r2SCAN meta-GGA gives CrNa₃O₄ in I4̄2m, #121 a volume of 14.6 Å³/atom.
r²SCAN+D3(BJ) predicts that C₁₈H₄F₄N₄S₄ in P1̄, #2 (P = 2 GPa) has a volume of 10.8 Å³/atom. As measured, C18H4F4N4S4 (P-1) at ambient pressure has a volume of 12.15 Å³/atom (93 K, diffraction).
r2SCAN meta-GGA gives Sn₆S₅ in C2/m, #12 (ε_[001] = -0.8%, uniaxial) a volume of 25.1 Å³/atom.
DFT (PBEsol) gives BaSrP2O6 in Cm a volume of 15.1 Å³/atom.
DFT-LDA gives MgAl2GeN4 in I-42m a volume of 10.8 Å³/atom.
rigid-ion Morse (force field) gives GeSiO4 in P-421m (-0.8% biaxial strain in the (100) plane) a volume of 8.8 Å³/atom.
r2SCAN meta-GGA gives Pt₄SiGe₃ in Pm, #6 (-1% isotropic strain within the (100) plane) a volume of 16.0 Å³/atom.
r²SCAN+D3(BJ) predicts that H4NI in P4/nmm has a volume of 13.2 Å³/atom.
DFT (PBEsol) gives WCaAs₃ in C2/m, #12 a volume of 24.0 Å³/atom.
optB88-vdW gives ZrVCN in R3m, #160 a volume of 10.8 Å³/atom.
r2SCAN meta-GGA gives Mg4Rh8Al3Si in Pm-3m a volume of 13.6 Å³/atom.
DFT (PBEsol) predicts that Ga₃La in I4/mmm, #139 has a volume of 21.0 Å³/atom.
MACE-MPA-0 (machine-learned potential) gives Al₂HgCu₂S₅ in P1, #1 (ordering with Cm symmetry, 68% of pairs unlike) a volume of 20.3 Å³/atom.
DFT-LDA predicts that MoCu3Se4 in P-43m has a volume of 20.4 Å³/atom.
SevenNet-0+D3(BJ) (machine-learned potential) predicts that Ga₆InSb₇ in R3, #146 has a volume of 29.6 Å³/atom.
r²SCAN+D3(BJ) predicts that Nb2GeSe2 in R-3m has a volume of 20.6 Å³/atom.
r²SCAN+rVV10+SOC gives ULi₄O₅ in I4/m, #87 (+0.75% isotropic strain within the (001) plane) a volume of 9.9 Å³/atom.
SevenNet-l3i5 (machine-learned potential) gives L21 InNi₂U (+1.2% isotropic strain within the (001) plane) a volume of 17.1 Å³/atom.
MACE-MPA-0 (machine-learned potential) gives In₇P₄As₃ in R3m, #160 a volume of 27.9 Å³/atom.
DFT (PBEsol) predicts that Zn₄Cd₂S₂TeSe₃ in Cm, #8 (ε_[001] = +1%, uniaxial) has a volume of 24.1 Å³/atom.
MACE-MPA-0 (machine-learned potential) gives ZnCd₅S₃Se₃ in P3m1, #156 (-2.25% isotropic strain within the (101̄0) plane) a volume of 26.6 Å³/atom.
DFT-LDA predicts that NaInAs in C2/m has a volume of 23.8 Å³/atom.
PET-OMAD-S (machine-learned potential) gives Ag₁₀Te₄SeS in C2, #5 (P = 4.5 GPa) a volume of 21.7 Å³/atom.
DFT (PBEsol) gives AlCo₃Nb₂ in Cmmm, #65 a volume of 12.9 Å³/atom.